Task: estimate the HSE06+D3(BJ) result for C34H28N4 in No. 12 (at a pressure of 3 GPa).
Answer: calculated smallest direct gap 1.667 eV

Q: What does r2SCAN meta-GGA give for O3W in No. 182 (in the TeO3 lattice)?
A: The mean distance to the nearest neighbour is 1.895 Å and the mean distance from the W site to its 6 nearest neighbours is 1.895 Å.

Task: estimate the SevenNet-l3i5 (machine-learned potential) result for Al4CoCuTi2 in No. 166.
Answer: formation energy -0.27 eV/atom

Task: estimate the DFT (PBEsol) result for zincblende HgO (remark: doubtful).
Answer: refractive index at 589 nm 2.368, extinction coefficient at 589 nm 1.036 and refractive index at 193 nm 1.974
Experimentally, HgO (phase not stated) has a refractive index of 2.37 (at 589 nm, lower of two listed values).

Task: estimate the r2SCAN meta-GGA result for Cu2InGaO4 in P-6m2.
Answer: mean electron effective mass 0.52 m_e

Task: estimate the DFT-LDA result for As4Ca2Ir3 in No. 99 (uniaxially strained by -1.5% along [001]).
Answer: density of states within about 0.2 eV of the Fermi level 0.406 states/eV per atom

Q: What does GLLB-SC give for B2Ba2CaSe6 in No. 12 (remark: doubtful)?
A: The mean electron effective mass is 1.41 m_e.

Q: What does DFT (PBEsol) give for CoPd3 in No. 59?
A: The volume is 13.8 Å³/atom.

Q: What does r2SCAN meta-GGA give for NbW7 in No. 123 (at a pressure of 8 GPa)?
A: The lattice constant a is 4.465 Å, the lattice constant c is 6.304 Å, the density is 18.23 g/cm³, the mean distance to the nearest neighbour is 2.729 Å, the shortest distance from W to its first shell of neighbours is 2.726 Å and the longest distance from W to its first shell of neighbours is 2.739 Å.

Task: estimate the BLYP result for eta2-AlCu in No. 12 (+1.5% (001) biaxial strain).
Answer: volume 15.0 Å³/atom
Measurements on unstrained AlCu (C2/m) find a volume of 14.03 Å³/atom (diffraction).

Q: What does MS0 give for B4Mn in No. 58?
A: The calculated band gap is 0.00 eV.

Task: estimate the HSE06 hybrid DFT result for GeMnO6Sc2 in No. 146.
Answer: largest spin moment on one atom 4.545 μB